r2SCAN gives MgCa$_2$O$_3$ (space group Immm, orthorhombic) (at a pressure of 4.5 GPa) a computed E$_g$ of 4.75 eV. LDA gives VZrTa$_3$N$_5$ (space group P3m1, trigonal) (constrained to the Ta$_3$NbVN$_5$ lattice) a computed E$_g$ of 0.00 eV. HSE06 predicts that Zr4Mo4Al3Ga (space group Amm2) (-1.2% biaxial strain in the (001) plane) has a computed E$_g$ of 0.00 eV. HSE06 predicts that ZnPb$_4$Se$_2$Te$_3$ (space group R3m, rhombohedral) (constrained to the Pb$_4$CdSe$_2$Te$_3$ lattice) has a computed E$_g$ of 1.04 eV. HSE06 gives MoLaO$_4$ (space group C2/c, monoclinic) (remark: doubtful) a computed E$_g$ of 1.01 eV. M05-2X gives BaB$_2$HfO$_6$ (space group R-3, rhombohedral) (uniaxial [11-20] strain of +2%) a computed E$_g$ of 9.68 eV. PBEsol+D3(BJ) predicts that Bi$_2$CdCaK$_2$ (space group P-4m2, tetragonal) has a computed E$_g$ of 0.16 eV. M06-SX predicts that wurtzite GaN (space group P6$_3$mc, hexagonal) (shear strain of +1.5% between the [0001] and [1-100] directions) has a computed E$_g$ of 3.55 eV. Measurements on unstrained GaN (wurtzite, P63mc) find a band gap of 3.4 eV (optical). HSE06 predicts that Ru2Ge3 (space group P-4c2) (+3% biaxial strain in the (001) plane) has a computed E$_g$ of 0.53 eV. Experimentally, unstrained Ru2Ge3 (tetragonal high-temperature phase, P-4c2) has a band gap of 0.34 eV (high-temperature phase, gap derived from resistivity, resistivity vs temperature). HISS+SOC gives Cd$_5$MgTe$_6$ (space group R3, rhombohedral) a computed E$_g$ of 1.84 eV. HSE06 gives Lu$_2$S$_3$ (space group R-3, rhombohedral) a computed E$_g$ of 3.22 eV. In the lab, Lu2S3 (R-3c) shows a band gap of 3.2 eV. HISS+SOC predicts that AgLaAs (space group P-6m2, hexagonal) has a computed E$_g$ of 0.00 eV. HISS+SOC gives ZrTiS4Br3Cl (space group P1) a computed E$_g$ of 2.46 eV. HSE06 gives Li2O (space group P42/mnm) a computed E$_g$ of 5.19 eV. Experiment gives Li2O (Fm-3m) a band gap of 8.0 eV (single crystal). HSE06 gives ilmenite-type MgGeO$_3$ (space group R-3, rhombohedral) (uniaxial [0001] strain of -3%) a computed E$_g$ of 5.94 eV. In experiments on unstrained MgGeO3 (Pbca), the optical gap is 5.68 eV (polycrystal, 295 K, diffuse reflectance). r2SCAN predicts that AlHg$_3$La (space group I4mm, tetragonal) (constrained to the LaZn$_3$Al lattice) has a computed E$_g$ of 0.00 eV. r2SCAN predicts that TaNiO$_4$ (space group F222, orthorhombic) (constrained to the FeTaO$_4$ lattice) has a computed E$_g$ of 0.00 eV. BEEF-vdW gives SnTi$_3$ (space group Pm-3m, cubic) (under biaxial strain of -1.6% in the (001) plane) a computed E$_g$ of 0.00 eV. HSE12s gives Al$_2$ZnTi$_3$ (space group P4/mmm, tetragonal) a computed E$_g$ of 0.00 eV. WC predicts that GaRhLa$_2$ (space group P4/mmm, tetragonal) has a computed E$_g$ of 0.00 eV. HSE06 predicts that Ta$_2$O$_5$ (space group Cmmm, orthorhombic) (shear strain of +3.6% between the [100] and [010] directions) has a computed E$_g$ of 3.68 eV. Measurements on unstrained Ta2O5 (phase not stated) find a band gap of 4.2 eV (300 K). HSE06+D3(BJ) predicts that Bi$_3$LuO$_4$Br$_4$ (space group I4mm, tetragonal) has a computed E$_g$ of 3.31 eV. r2SCAN+D3(BJ)+SOC predicts that MgAcSnBr (space group R-3m) has a computed E$_g$ of 0.75 eV. revTPSS gives Ga$_3$InN$_2$As$_2$ (space group P3m1, trigonal) a computed E$_g$ of 0.00 eV. r2SCAN gives Sn$_2$Ti$_3$HfC$_6$ (space group P3m1, trigonal) a computed E$_g$ of 1.15 eV. HSE06+D3 predicts that Al2S2IBr (space group P1) has a computed E$_g$ of 2.81 eV. vdW-DF2 gives Nb2PtCu (space group C2/m) a computed E$_g$ of 0.00 eV. DD-PBE0 predicts that Li2AlGaI8 (space group C2) (+1.5% uniaxial strain along [001], other dimensions held) has a computed E$_g$ of 4.93 eV. LDA gives Cs$_2$O (space group P-3m1, trigonal) a computed E$_g$ of 0.93 eV. When Cs2O (R-3m) is measured, the band gap is 2.0 eV (approximate). DD-RSH-CAM gives PbRhTiLi (space group F-43m, cubic) (uniaxial [001] strain of +1%) a computed E$_g$ of 1.22 eV. HSE06 gives NbLiO$_2$ (space group P6$_3$/mmc, hexagonal) (uniaxial [11-20] strain of -3%, laterally clamped) a computed E$_g$ of 2.28 eV. MS0 predicts that BaPdSiGe2 (space group I4mm) (+2% biaxial strain in the (100) plane) has a computed E$_g$ of 0.00 eV.